Computed values

Crystal	Symmetry	Case	Theory	Result	expt.
PdNi	-	(110)-cut slab, about 9 Å thick ({100} on the underlying cubic axes)	DFT (r2SCAN)	total magnetic moment per atom 0.6 μ_B/atom	-
monoclinic ordered GaP0.2As0.8	Cm	-	WC	computed largest spacing between adjacent energy levels near the Fermi level 0.644 eV; computed gap between the highest occupied and lowest unoccupied levels 0.644 eV	GaP0.2As0.8 (alloy, F-43m): band gap 1.62 eV (300 K)
rhombohedral elemental antimony (11-20)	-	6.5 Å film	DFT (PBE)	CBM depth below vacuum 4.5 eV	-
rhombohedral Ga5AlAs6	R3	Si_As (site 3 of 4), 1 in 12	DFT (PBE)	lattice parameter a 6.986 angstrom; cell length c 20.10 angstrom; ⟨d_NN⟩ (dopant site, 4-fold coordination) 2.428 angstrom; relative change in mean atomic volume -0.260 %	-
rhombohedral ordered Mg0.25Cd0.75S0.25Se0.75 (11-20)	R3m	4.2 Å film	DFT (PBEsol)	computed energy band gap 2.2 eV	-
tetragonal ordered Zn0.5Cd0.5Te	P-4m2	Hg_Zn, 1 in 8	PBE0@PBE	computed largest spacing between adjacent energy levels near the Fermi level 2.505 eV; computed gap between the highest occupied and lowest unoccupied levels 2.505 eV	-
rhombohedral Hf3Si3N8	R3	neutral v_Si, 28-atom cell, from the pure elements	DFT (PBEsol)	formation energy 6.7 eV	-
damiaoite (PtIn2)	-	Sn_In, 1 in 16	DFT (r2SCAN)	lattice parameter a 6.412 angstrom; ⟨d_NN⟩ (dopant site, 4-fold coordination) 2.743 angstrom; relative change in mean atomic volume 0.062 %	-